DFT results

1. alpha-molybdenum(VI) oxide, +0.8% biaxial strain in the (010) plane: rev-vdW-DF2 cell volume per atom 13 Å³ per atom [observed: unstrained MoO3 (Pnma): volume 12.69 Å³/atom (diffraction)]
2. calcium palladium ruthenium germanide (CaPdRuGe2) (space group I-4m2, #119): PBEsol cell volume per atom 18 Å³ per atom
3. intermetallic TaAu6Ni2 (space group C2/m, #12): MACE-MPA-0 (machine-learned potential) cell volume per atom 16 Å³ per atom
4. zirconium tantalum molybdenum germanide (Zr2TaMoGe2) (space group Pmc21, #26): r2SCAN cell volume per atom 18 Å³ per atom
5. RbKH2I4 (space group I4, #79): HSE06 cell volume per atom 38 Å³ per atom
6. Sn3ZrO (space group Pm-3m): r2SCAN+rVV10 cell volume per atom 20 Å³ per atom
7. Rb2K2AgAuP2 (space group Pm, #6), +1.5% biaxial strain in the (010) plane: HSE06 cell volume per atom 31 Å³ per atom
8. CoSn4 (space group P4/nbm), +1% biaxial strain in the (001) plane: HSE06 cell volume per atom 22 Å³ per atom
9. intermetallic YFeIn (space group C2/m, #12), at 2 GPa: HSE06 (remark: doubtful: it relaxed to a cell whose proportions differ from the given one's by over 8%) cell volume per atom 22 Å³ per atom
10. aluminum scandium indium nitride (Al3Sc2In2N7) (space group I4/mmm, #139), +1.5% biaxial strain in the (001) plane: PBEsol cell volume per atom 11 Å³ per atom
11. intermetallic Y3Cu4Al2 (space group C2/m, #12): HSE06 cell volume per atom 19 Å³ per atom
12. CuAu-type In0.5Ga0.5As: PBEsol cell volume per atom 25 Å³ per atom
13. C2P2O6Te2 (space group C2/c, #15), at 6 GPa: r2SCAN+D3(BJ) cell volume per atom 12 Å³ per atom
14. La2Fe2CoPtB4 (space group C222, #21), -1.5% uniaxial strain along [001]: HSE06 cell volume per atom 14 Å³ per atom
15. CuZrF6 (space group R-3): PBEsol cell volume per atom 15 Å³ per atom
16. BaPd2Si2 (space group P4/nmm): MACE-MPA-0 (machine-learned potential) cell volume per atom 21 Å³ per atom
17. Cu2HgSiSeTe3 (space group Cm, #8): PBEsol cell volume per atom 26 Å³ per atom
18. silver thulium selenide (AgTmSe2) (space group R-3m, #166): PBEsol cell volume per atom 22 Å³ per atom
19. iron aluminum tin carbide (Fe6AlSnC2) (space group P4/mmm, #123), P4/mmm order with 67% unlike pairs: PBEsol cell volume per atom 10 Å³ per atom
20. strontium niobium iridium oxide (Sr2NbIrO6) (space group Fm-3m, #225): HSE06 cell volume per atom 13 Å³ per atom
21. strontium molybdenum tungsten sulfide (SrMoW5S8) (space group P1, #1), at 10 GPa: PBEsol cell volume per atom 17 Å³ per atom
22. cubic ScPb2TaO6, at 3 GPa: PET-MAD-S 1.6 (machine-learned potential) cell volume per atom 13 Å³ per atom
23. Mo5Cr (space group C2/m), +1% uniaxial strain along [010]: PBEsol cell volume per atom 15 Å³ per atom
24. ZrTaMo4 (space group Cmmm): r2SCAN cell volume per atom 17 Å³ per atom
25. Zn3STe2 (space group P1, #1): r2SCAN cell volume per atom 23 Å³ per atom
26. potassium silver oxide (KAgO2) (space group Pmmm, #47): AM05 cell volume per atom 16 Å³ per atom
27. Mn3Al2B2 (space group Cmmm), spins alternating (100) planes: r2SCAN cell volume per atom 10 Å³ per atom
28. intermetallic Ta6V6PdPt3 (space group R3, #146): r2SCAN cell volume per atom 16 Å³ per atom
29. MgGeAs2 (space group P-4m2): PET-OMat-S (machine-learned potential) cell volume per atom 26 Å³ per atom
30. Ge8S5SeTe2 (space group P2/m): MACE-MPA-0 (machine-learned potential) cell volume per atom 22 Å³ per atom
31. ordered Hf0.75Ti0.25O2 (space group Pmmm, #47): r2SCAN cell volume per atom 10 Å³ per atom
32. K2NiF4-type calcium orthogermanate, +0.5% uniaxial strain along [110]: PET-OMAD-S+D3(BJ) (machine-learned potential) cell volume per atom 11 Å³ per atom [observed: unstrained Ca2GeO4 (Pnma): volume 14.46 Å³/atom (295 K, diffraction)]